B₄AsSb₃ in I4̄2m was studied in PBEsol+D3, where its average volume per atom equals 16.9 Å3/atom. Within r2SCAN+rVV10, Au₂Ni₄MnMgN₂ in I4/mmm (biaxially strained by -3% in the (100) plane) (remark: not the ground state) is found to have an average volume per atom of 11.3 Å3/atom. Experiment gives LiGaSe2 (Pna21) a volume of 22.98 Å³/atom (diffraction). chalcopyrite lithium gallium diselenide was studied in DFT-PBEsol, where its average volume per atom equals 23.0 Å3/atom. When GaN (P63mc) is measured, the volume is 11.52 Å³/atom (diffraction). rock-salt gallium mononitride was studied in GFN1-xTB (tight binding), where its average volume per atom equals 11.0 Å3/atom. Within DFT-HSE06, WIrO₅ in Amm2 is found to have an average volume per atom of 12.8 Å3/atom. Within HSEsol, Rh2In2Sn in P-3m1 (-3% biaxial strain in the (0001) plane) is found to have an average volume per atom of 17.9 Å3/atom. Within BEEF-vdW, SrNiZnGa in R3m is found to have an average volume per atom of 22.0 Å3/atom. Pt₂BaAs₂ in I4/mmm was studied in PET-OMAD-S (machine-learned potential), where its average volume per atom equals 21.2 Å3/atom. B₂NAs in P4̄m2 (uniaxial strain ε = -0.8% along [001]) was studied in GFN1-xTB (tight binding), where its average volume per atom equals 9.5 Å3/atom. NaRbCsP in P6₃mc was studied in DFT-PBEsol, where its average volume per atom equals 35.2 Å3/atom. GaCuHf₂ in Fm3̄m was studied in PET-MAD-S 1.6 (machine-learned potential), where its average volume per atom equals 17.2 Å3/atom. HfLiSe₂ in P3̄m1 was studied in DFT-HSE06, where its average volume per atom equals 19.6 Å3/atom. PbZnLiNaSe₄ in Pc was studied in DFT-HSE06, where its average volume per atom equals 28.0 Å3/atom. Within HISS, InCd₂KSe₂S₂ in Fmm2 is found to have an average volume per atom of 28.9 Å3/atom. Within DFT-r2SCAN, In4Al2PSb5 in P3m1 is found to have an average volume per atom of 31.6 Å3/atom. AlRh₂Ta in P4/mmm was studied in AM05, where its average volume per atom equals 14.2 Å3/atom. Within PET-OMat-S (machine-learned potential), Ga₄WHf in F4̄3m is found to have an average volume per atom of 16.1 Å3/atom. Al₂AgNi in R3m was studied in DFT-HSE06, where its average volume per atom equals 14.8 Å3/atom. Ni₂Cu₃ in C2/m was studied in SevenNet-l3i5 (machine-learned potential), where its average volume per atom equals 11.2 Å3/atom. Al5As2Sb3 in R-3m was studied in DFT-HSE06, where its average volume per atom equals 21.1 Å3/atom. Within BLYP, RuGe₂ in C2/m is found to have an average volume per atom of 17.1 Å3/atom. infinite-layer CuSrO₂ was studied in DFT-HSE06, where its average volume per atom equals 13.2 Å3/atom. Within DFT-HSE06, Ga₂Cu₂STe₃ in C2 (biaxially strained by +2% in the (001) plane) is found to have an average volume per atom of 25.8 Å3/atom. Sc6O in P-31m was studied in SCAN+rVV10, where its average volume per atom equals 20.8 Å3/atom. Within DFT-PBEsol, ZnPdLa₂ in Amm2 is found to have an average volume per atom of 25.3 Å3/atom. AgCsSi₂ in P4₂/mmc was studied in DFT-r2SCAN, where its average volume per atom equals 48.9 Å3/atom. Within DFT-PBEsol, Ru₂LaAs₂ in I4/mmm is found to have an average volume per atom of 18.3 Å3/atom. chalcopyrite AlGaAs₂ in I4̄2d was studied in DFT-r2SCAN, where its average volume per atom equals 22.8 Å3/atom. As measured, CuSrSF (P4/nmm) has a volume of 16.94 Å³/atom (diffraction). Within MS-B86bl, CuSrSF in P4/nmm is found to have an average volume per atom of 17.3 Å3/atom. Within DFT-PBEsol, CoAu₇ in Fm3̄m (remark: not the ground state) is found to have an average volume per atom of 16.4 Å3/atom. LiLaPtSn in F-43m was studied in DFT-r2SCAN, where its average volume per atom equals 20.9 Å3/atom. In3NAs2 in P3m1 (+1% biaxial strain in the (10-10) plane) was studied in DFT-HSE06, where its average volume per atom equals 24.0 Å3/atom.